When Cu3AuSn6 (R-3m) is calculated with HISS, the V/N is 21 Å³/atom.
When CrRu8 (I4/mmm, #139) is calculated with r2SCAN, the V/N is 13 Å³/atom.
When Mn3ZnSeTe3 (P3m1, #156) is calculated with HSE06, the calculated bandgap is 1.4 eV.
When CsRbAgBi (Ama2, #40) is calculated with HSE06, the S-wave velocity of the polycrystalline material is 1.041 km/s and the θD from elastic constants is 98.94 K.
When hafnium(IV) sulfide (HfS2) (R-3m, #166) (in the unit cell of MoS2) is calculated with r2SCAN+rVV10, the DOS near EF (about ±0.2 eV) is 0.219 states/eV per atom and the mean Fermi velocity ⟨vF⟩ is 5.433 10⁵ m/s.
When Ti5Ta (P-62m, #189) (uniaxial strain ∥ [0001]: +2.4%) is calculated with HSE12s, the DOS near EF (about ±0.2 eV) is 1.070 states/eV per atom, the strain energy Es is 7.679 meV/atom and the uniaxial normal stress (compression negative) is 5.799 GPa.
When BaSiCl6 (Fm-3m, #225) is calculated with HSEsol+SOC, the calculated minimum direct energy gap is 4.330 eV.
Experiment gives BiO2 (C2/c) a volume of 13.98 Å³/atom (diffraction). When dibismuth tetroxide (BiO2) (C2/c, #15) is calculated with r2SCAN, the V/N is 14 Å³/atom.